When tetragonal Mg2CuGaSe4 (space group I-42m) (+2.4% uniaxial deformation along [110], cell otherwise fixed) is calculated with PBEsol, the elastic strain energy is 3.829 meV atom⁻¹ and the uniaxial stress (tension positive) is 2.112 GPa.

When zinc-blende SiGe (uniaxially strained by +2.25% along [110]) is calculated with HSE06, the theoretical VBM–CBM gap is 0.88 eV. Experimentally, Si0.5Ge0.5 (alloy, amorphous) has an optical gap of 1.45 eV (film, hydrogenated a-Si,Ge:H, about 50 at.% Ge, glow discharge, Tauc plot).

When orthorhombic Mg2HgSTe2 (space group Imm2) is calculated with PBEsol+D3, the formation enthalpy is -0.73 eV/atom.

When rhombohedral Sc2SeTe (space group R-3m) is calculated with PBEsol, the formation enthalpy is -1.45 eV/atom.

When Ga2AlP2As (space group P-3m1) is calculated with PBEsol, the elastic constant C33 is 138.1 GPa, the elastic constant C44 is 43.76 GPa, the Drude plasma energy ħω_p averaged over directions is 6.303 eV, the Drude ħω_p (ab-plane component) is 6.250 eV, the Drude plasma energy ħω_p along the c axis is 6.408 eV and the direction-averaged resistivity scaling figure of merit (ρ0λ) is 10.67 10⁻¹⁶ Ω m².

We ran PBEsol on trigonal Ti3MoC2As2 (space group P3m1) (remark: doubtful: the average over energy may be far from the value at the Fermi level itself, and can even change the other way) and found that its DOS within ~0.2 eV of EF is 0.235 states/eV per atom.

When tetragonal RhPt3 (space group P4/mmm) is calculated with PBEsol+DMFT, the long-time d-shell moment in the paramagnet (maximum over sites) is 0.255 μB, the maximum short-time (τ = 0) d-shell moment is 1.289 μB and the quasiparticle mass renormalization is 1.111.

We ran MS-PBEl on tetragonal Nb2RuAg (space group P4/mmm) (in the unit cell of Nb2RuNi) and found that its DOS within ~0.2 eV of EF is 0.719 states/eV per atom and its average Fermi velocity is 5.378 10⁵ m/s.

When tetragonal Y2ScInN4 (space group P4/mmm) is calculated with HSE06, the formation enthalpy is -1.35 eV/atom.

When trigonal Pd9AlSn2 (space group P-3m1) is calculated with r2SCAN, the formation enthalpy is -0.53 eV/atom.

When monoclinic Na2Li2SnO4 (space group C2/m) is calculated with r2SCAN, the V/N is 11.8 A^3/atom.

When Sc2InGaS6 (space group Pm) is calculated with r2SCAN+D3(BJ) (remark: doubtful), the electron effective mass is 0.70 m₀.

We ran PBEsol+DMFT on monoclinic ZrTiS6 (space group Pm) and found that its long-time d-shell moment in the paramagnet (maximum over sites) is 0.000 μB and its maximum short-time (τ = 0) d-shell moment is 1.477 μB.

We ran r2SCAN+SOC on ZrRh (space group Pnma) and found that its V/N is 18.1 A^3/atom. When it is measured, the volume is 19.66 Å³/atom (diffraction).

When Ga3AlP2As2 (space group Fmm2) is calculated with r2SCAN, the static dielectric constant κ is 11.6.

We ran SOGGA on trigonal Hf5S3Se5Te2 (space group P3m1) and found that its DOS within ~0.4 eV of EF is 0.215 states/eV per atom.

We ran HISS on CoCr2SnO6 (space group R3) and found that its magnetization M is 0.30 Bohr magnetons per atom.

When monoclinic Zr2SSe2Te (space group Pm) is calculated with rVV10, the formation enthalpy is -1.28 eV/atom.

When tetragonal BaHgBiH (space group P4/nmm) is calculated with HSE06, the formation enthalpy is -0.52 eV/atom.

When ScHfIr2 (space group C2/m) is calculated with HISS, the DOS within ~0.4 eV of EF is 0.237 states/eV per atom.

When orthorhombic Si4GeSn3 (space group Pmm2) (pressurized to 1 GPa) is calculated with HSE06 (remark: without LO-TO splitting), the ω_max(Γ) is 451 cm-1.

We ran HSEsol on monoclinic Li2Ga2SSe3 (space group C2) and found that its theoretical VBM–CBM gap is 3.40 eV.

When tetragonal BaSe2S (space group P-421m) (uniaxially strained by -3% along [100]) is calculated with PBEsol, the lowest optical phonon frequency at Γ (imaginary shown as negative) is 64.58 cm-1.

We ran MACE-MPA-0 (machine-learned potential) on hexagonal TiGaB (space group P-6m2) and found that its formation enthalpy is -0.28 eV/atom.

We ran rVV10 on monoclinic AlSBr (space group C2/m) and found that its formation enthalpy is -1.30 eV/atom.

We ran LDA on Sn2PbSi (space group P-6m2) (-3% uniaxial strain along [0001]) and found that its V/N is 29.6 A^3/atom.

We ran PET-OMAD-S (machine-learned potential) on tetragonal MgTaNi2 (space group P4/mmm) (remark: without LO-TO splitting) and found that its ω_max(Γ) is 271 cm-1.

We ran PBEsol on orthorhombic BaZnGa (space group Imm2) (in the unit cell of SrZnGa) and found that its DOS within ~0.2 eV of EF is 0.655 states/eV per atom, its Drude plasma energy ħω_p averaged over directions is 3.019 eV and its direction-averaged resistivity scaling figure of merit (ρ0λ) is 21.36 10⁻¹⁶ Ω m².

When orthorhombic LiFeSeS (space group I212121) is calculated with SevenNet-l3i5 (machine-learned potential) (remark: not the ground state), the shear modulus (VRH average) is 9.84 GPa, the modulus of elasticity (Hill average) is 27.47 GPa, the Poisson's ratio (Hill) is 0.395, the longitudinal sound speed in the polycrystalline material is 4.086 km s⁻¹, the isotropic aggregate VS is 1.702 km s⁻¹ and the θD^el is 207.0 K.

When tetragonal Cu4ZrS4 (space group I-42m) ((110) plane strained biaxially by +1.6%) is calculated with HSE06, the theoretical VBM–CBM gap is 2.86 eV.

We ran TASK on tetragonal CoGa2Se4 (space group I-42m) ((001) plane strained biaxially by +1.5%) and found that its largest on-site spin moment is 2.495 μB.

When grumiplucite (HgBi2S4) is calculated with PBEsol, the formation enthalpy is -0.36 eV/atom.